With PET-MAD-S 1.6 (machine-learned potential), we obtain for NaAsNF [R3m, rhombohedral] (remark: without LO-TO splitting) a highest zone-center phonon frequency of 585 cm-1.
With DFT (PBE), we obtain for ordered Ge0.75Sn0.25 [P3m1, trigonal] (remark: without LO-TO splitting) a highest zone-center phonon frequency of 257 cm-1.
With DFT (PBE), we obtain for an isolated sheet of MoSe2 (biaxial in-plane strain ε = +1.5%) (remark: without LO-TO splitting) a highest zone-center phonon frequency of 339 cm-1.
With PET-MAD-S 1.6 (machine-learned potential), we obtain for InTl3C3 [P-6m2, hexagonal] (remark: without LO-TO splitting) a highest zone-center phonon frequency of 569 cm-1.
Calculations on rocksalt NbN with DFT (PBE) (remark: without LO-TO splitting) yield a highest zone-center phonon frequency of 378 cm-1.
Calculations on InScAl2N4 [P3m1] with DFT (PBE) (remark: without LO-TO splitting) yield a highest zone-center phonon frequency of 736 cm-1.
In experiments on InAs (F-43m), the highest zone-centre phonon is 216.3 cm⁻¹ (Raman line scan). With r²SCAN+D4, we obtain for InAs (remark: without LO-TO splitting) a highest zone-center phonon frequency of 213 cm-1.
Calculations on ZrN [P63/mmc] (+3% biaxial strain in the (0001) plane, other dimensions held) with DFT (r2SCAN) (remark: without LO-TO splitting) yield a highest zone-center phonon frequency of 596 cm-1.
When GaSe (P63/mmc) is measured, the highest zone-centre phonon is 306.4 cm⁻¹ (hexagonal layered (beta), single crystal, Raman scattering). Calculations on 2H beta-GaSe with DFT-LDA (remark: without LO-TO splitting) yield a highest zone-center phonon frequency of 313 cm-1.
Experiment gives unstrained CuO (monoclinic (tenorite), C2/c) a highest zone-centre phonon of 625 cm⁻¹ (powder, 300 K, Raman spectroscopy). Calculations on CuO [P42/mmc] (-1.5% biaxial strain in the (001) plane) with DFT (PBE) (remark: without LO-TO splitting) yield a highest zone-center phonon frequency of 515 cm-1.
Calculations on YNiPdAl3 [P6_3/mmc, hexagonal] with PET-OMat-S (machine-learned potential) (remark: without LO-TO splitting) yield a highest zone-center phonon frequency of 458 cm-1.
Calculations on SnSi5 [P3m1, trigonal] (biaxially strained by +1.2% in the (0001) plane) with DFT (r2SCAN) (remark: without LO-TO splitting) yield a highest zone-center phonon frequency of 491 cm-1.
With PET-OMAD-S (machine-learned potential), we obtain for Na2LiF3 [P-3m1, trigonal] (biaxially strained by +2% in the (0001) plane) (remark: without LO-TO splitting) a highest zone-center phonon frequency of 466 cm-1.
With SevenNet-l3i5+D3(BJ) (machine-learned potential), we obtain for Al4Te2SeS [P3m1, trigonal] (remark: without LO-TO splitting) a highest zone-center phonon frequency of 493 cm-1.
With DFT (PBE), we obtain for ordered Mg0.5Zn0.5O [Pmn2_1, orthorhombic] (ε_biax = +1.6% in the (001) plane, all other strains zero) (remark: without LO-TO splitting) a highest zone-center phonon frequency of 509 cm-1.
With MACE-MPA-0 (machine-learned potential), we obtain for NaCl-type SrTe (biaxially strained by -0.8% in the (001) plane) (remark: without LO-TO splitting) a highest zone-center phonon frequency of 116 cm-1.
With DFT (PBE), we obtain for CoCu2 [Fm-3m, cubic] (remark: without LO-TO splitting) a highest zone-center phonon frequency of 246 cm-1.
Calculations on MgCd2SeTe2 [Cm, monoclinic] (+3% strain along the [010] axis, no transverse cell relaxation) with DFT (PBEsol) (remark: without LO-TO splitting) yield a highest zone-center phonon frequency of 266 cm-1.
Calculations on antiperovskite Fe3ZnN with DFT (PBE) (remark: without LO-TO splitting) yield a highest zone-center phonon frequency of 552 cm-1.
As measured, Si0.5Ge0.5 (diamond-type random alloy, Fd-3m) has a highest zone-centre phonon of 490 cm⁻¹ (film, 300 K, Raman scattering). With Tersoff (force field), we obtain for ordered Si0.5Ge0.5 [R-3m, rhombohedral] (biaxially strained by +2% in the (10-10) plane) (remark: without LO-TO splitting) a highest zone-center phonon frequency of 493 cm-1.
With DFT (PBE), we obtain for zincblende TaN (remark: without LO-TO splitting) a highest zone-center phonon frequency of 374 cm-1.
Calculations on a sheet of TaWS4 (+2.4% biaxial strain in its plane) with PET-OMat-S (machine-learned potential) (remark: without LO-TO splitting) yield a highest zone-center phonon frequency of 393 cm-1.
With SevenNet-l3i5 (machine-learned potential), we obtain for Ga3P2As [P3m1, trigonal] (remark: without LO-TO splitting) a highest zone-center phonon frequency of 341 cm-1.
Calculations on SnSSe [P6_3mc, hexagonal] (ε_biax = +1.6% in the (0001) plane, all other strains zero) with PBE+D3(BJ) (remark: without LO-TO splitting) yield a highest zone-center phonon frequency of 305 cm-1.